Calculated properties

Q: What does rev-vdW-DF2 give for Bi2MnSe2Te2 (space group R3m, #160) (+1% biaxial strain in the (0001) plane)?
A: The strain normal to the (0001) plane is -1.079 %.

Task: estimate the HSE06 hybrid DFT result for CaMg2AsBi (space group P3m1, #156).
Answer: calculated band gap 1.20 eV

Task: estimate the PET-MAD-S 1.6 (machine-learned potential) result for Al6Sb5As (space group Pm) (-1.5% uniaxial strain along [100]).
Answer: volume 28.2 Å³ per atom

Task: estimate the GGA-PBE result for HgMg2Li (space group Fm-3m, #225).
Answer: bulk modulus 43 GPa

Q: What does GGA-PBEsol give for Co3Ti (space group I4/mmm, #139)?
A: The net magnetic moment is 0.72 μB per atom.

Task: estimate the DFT-LDA result for Ca2In3As3 (space group P4mm) (+1% uniaxial strain along [110]).
Answer: density of states within about 0.2 eV of the Fermi level 0.283 states/eV per atom

Task: estimate the RPBE result for SnGe2O6 (space group C222, #21) (remark: doubtful).
Answer: hole mass (harmonic mean over directions) 3.863 m_e

Task: estimate the r2SCAN+rVV10 result for TiPtS2Se2 (space group P-3m1).
Answer: volume 20.8 Å³ per atom

Task: estimate the MACE-MPA-0 (machine-learned potential) result for HfGeSiO6 (space group P2, #3).
Answer: lowest optical phonon at the zone centre (negative if imaginary) -73.71 cm⁻¹

Q: What does GGA-PBE give for Pt2GeSi (space group Pmc21)?
A: The volume is 16.2 Å³ per atom.

Experimentally, GaAs (F-43m) has a bulk modulus of 74.8 GPa.
Task: estimate the WC result for wurtzite GaAs (space group P63mc, #186).
Answer: bulk modulus 71 GPa

In experiments on unstrained Zr3O (R-3c), the volume is 17.83 Å³/atom (diffraction).
Task: estimate the GGA-PBE result for Zr3O (space group P6322, #182) (-0.5% uniaxial strain along [11-20]).
Answer: volume 18.0 Å³ per atom

Task: estimate the GGA-PBEsol result for TaSbO5 (space group Cmmm, #65).
Answer: formation energy -1.87 eV per atom

Q: What does GGA-PBEsol give for ZnHgS2 (space group P3m1, #156)?
A: The calculated band gap is 0.39 eV.

Q: What does GGA-PBE give for La2NP (space group R-3m, #166) (+1% biaxial strain in the (0001) plane) (remark: without LO-TO splitting)?
A: The highest zone-center phonon frequency is 340 cm⁻¹.

Q: What does SevenNet-0 (machine-learned potential) give for ZnMg2O3 (space group P-3m1, #164) (-2% uniaxial strain along [0001])?
A: The lowest optical phonon at the zone centre (negative if imaginary) is 142.4 cm⁻¹.

Q: What does GW (G0W0@PBE) give for ZrGeO4 (space group Pmn21, #31)?
A: The calculated band gap is 3.37 eV.

As measured, AlSb (F-43m) has a volume of 28.86 Å³/atom (diffraction).
Task: estimate the optB88-vdW result for AlSb (space group F-43m, #216).
Answer: volume 30.6 Å³ per atom

Q: What does GGA-PBEsol give for Ta3Zr2N5 (space group R-3m, #166) (at 20 GPa)?
A: The lattice constant a is 3.086 Å, the lattice constant c is 37.66 Å, the density is 12.76 g/cm³, the mean distance to the nearest neighbour is 2.162 Å and the mean distance from the Ta site to its 6 nearest neighbours is 2.151 Å.

As measured, unstrained ZnS (8-layer polytype, P63mc) has a volume of 19.71 Å³/atom (diffraction).
Q: What does GGA-PBE give for 24R-ZnS (+1.5% biaxial strain in the (11-20) plane)?
A: The volume is 20.6 Å³ per atom.

Q: What does GGA-PBEsol give for HfNbSi2 (space group Pmc21) (remark: doubtful: it includes the strain energy of another functional's geometry)?
A: The formation energy is -0.75 eV per atom.

Q: What does rev-vdW-DF2 give for GeBi4Te7 (space group P-3m1, #164)?
A: The hole mass (harmonic mean over directions) is 0.086 m_e.

Task: estimate the DFT-LDA result for GeSi2 (space group P-3m1) (-2% biaxial strain in the (0001) plane).
Answer: hole mass (harmonic mean over directions) 0.191 m_e, energy relative to the unstrained cell 11.38 meV/atom and mean in-plane stress, positive in tension -4.647 GPa

Task: estimate the PBE+U result for ZnCdS2 (space group P3m1, #156) (+3% biaxial strain in the (0001) plane).
Answer: mean electron effective mass 0.16 electron masses